Within GGA-PBEsol, ZnCdAsI (R3m, rhombohedral) is found to have a formation energy of -0.23 eV/atom.
Al2Li2P2IBr (P3m1, trigonal) ((2+2) SL) was studied in GGA-PBEsol, where its formation energy equals -0.19 eV/atom.
NiPdSi2 (P21/m) was studied in GGA-PBEsol (remark: doubtful: it includes the strain energy of another functional's geometry), where its formation energy equals -0.57 eV/atom.
BaSrZrTiO6 (Pm) (1 + 1 superlattice) was studied in LAK (remark: doubtful: it includes the strain energy of another functional's geometry), where its formation energy equals -3.54 eV/atom.
Within GGA-PBE, intermetallic CoAg (P-6m2, hexagonal) is found to have a formation energy of 0.44 eV/atom.
Within RPBE, Ge2SnSiO8 (P1, triclinic) ((1+1) SL) is found to have a formation energy of -1.55 eV/atom.
Co3Pd (Imm2) was studied in r2SCAN+rVV10 (remark: doubtful: it includes the strain energy of another functional's geometry), where its formation energy equals 0.07 eV/atom.
the cesium tungsten bromide Cs2WBr6 (Fm-3m, cubic) was studied in MACE-MPA-0 (machine-learned potential), where its formation energy equals -1.29 eV/atom. Experimentally, Cs2WBr6 (Fm-3m) has a formation enthalpy of -1132 kJ/mol (single crystal, 298 K).
the tantalum niobium chromium phosphide Ta2NbCrP4 (Pmm2, orthorhombic) ((1+1) SL) was studied in PET-OMat-S (machine-learned potential), where its formation energy equals -0.76 eV/atom.
Within RPBE, the bismuth scandium aluminum oxide Bi2ScAlO6 (R3, rhombohedral) ((2+2) SL) (remark: doubtful: it includes the strain energy of another functional's geometry) is found to have a formation energy of -1.99 eV/atom.
the scandium niobium vanadium silicide Sc2NbVSi4 (Pm, monoclinic) ((2+2) SL) was studied in optB88-vdW, where its formation energy equals -0.61 eV/atom.
BaSrO4 (P4/mmm) (1 + 1 superlattice) was studied in PBE+D3, where its formation energy equals -2.04 eV/atom.
Within PET-OMat-S (machine-learned potential), TiHfCN (Pm, monoclinic) ((2+2) SL) is found to have a formation energy of -1.37 eV/atom.
HfTiSiGe (Pmmm) (1 + 1 superlattice) was studied in PET-MAD-S 1.6 (machine-learned potential), where its formation energy equals -0.45 eV/atom.
VWFe4Al2 (P4/mmm) (1 + 1 superlattice) was studied in GGA-PBEsol, where its formation energy equals -0.34 eV/atom.
In2AsSb (P-4m2, tetragonal) was studied in GGA-PBE, where its formation energy equals -0.16 eV/atom.
MoWSe2S2 (P-6m2, hexagonal) ((2+2) SL) was studied in PBE+D3(BJ), where its formation energy equals -0.77 eV/atom.
hexagonal Na3P was studied in PET-OMat-S (machine-learned potential), where its formation energy equals -0.35 eV/atom. Measurements on it find a formation enthalpy of -32 kcal/mol (Na3As type).
Within GGA-PBE, the tungsten arsenide WAs (P63mc, hexagonal) is found to have a formation energy of 0.45 eV/atom.
PtPdTe2S2 (Pm) was studied in r²SCAN (remark: doubtful: it includes the strain energy of another functional's geometry), where its formation energy equals -0.31 eV/atom.
Within PET-MAD-S 1.6 (machine-learned potential), orthorhombic PtSi (Pnma) is found to have a formation energy of -0.69 eV/atom. Experiment gives it a formation enthalpy of -120 kJ/mol (298.15 K).
RuRhCoNi (Pm) (1 + 1 superlattice) was studied in GGA-PBEsol, where its formation energy equals 0.11 eV/atom.
Within optB88-vdW, C15 Ni2Hf (remark: doubtful: it includes the strain energy of another functional's geometry) is found to have a formation energy of -0.49 eV/atom.
cubic SnCsBr3 (Pm-3m, cubic) was studied in GGA-PBEsol, where its formation energy equals -1.36 eV/atom.
MnNiSi (P63/mmc) was studied in PET-OMat-S (machine-learned potential), where its formation energy equals -0.45 eV/atom.
VMgAsP (P-3m1, trigonal) ((4+4) SL) was studied in GGA-PBE, where its formation energy equals -0.43 eV/atom.
Pd2SiGe (Pmc21, orthorhombic) ((3+3) SL) was studied in GGA-PBE (remark: doubtful: it includes the strain energy of another functional's geometry), where its formation energy equals -0.48 eV/atom.
Within PET-OMat-S (machine-learned potential), MnFeCo6 (Pmm2) (1 + 1 superlattice) is found to have a formation energy of 0.04 eV/atom.
the tantalum niobium vanadium carbide Ta2NbVC2 (P3m1, trigonal) ((2+2) SL) was studied in GGA-PBE, where its formation energy equals -0.56 eV/atom.
Within SevenNet-l3i5 (machine-learned potential), Hf4H7O (P-43m) is found to have a formation energy of -0.73 eV/atom.
Li3PSe2S2 (Fmm2, orthorhombic) ((1+1) SL) was studied in WC (remark: doubtful: it includes the strain energy of another functional's geometry), where its formation energy equals -0.84 eV/atom.
the silver aluminum indium telluride Ag2AlInTe4 (P2221, orthorhombic) ((2+2) SL) was studied in LDA, where its formation energy equals -0.25 eV/atom.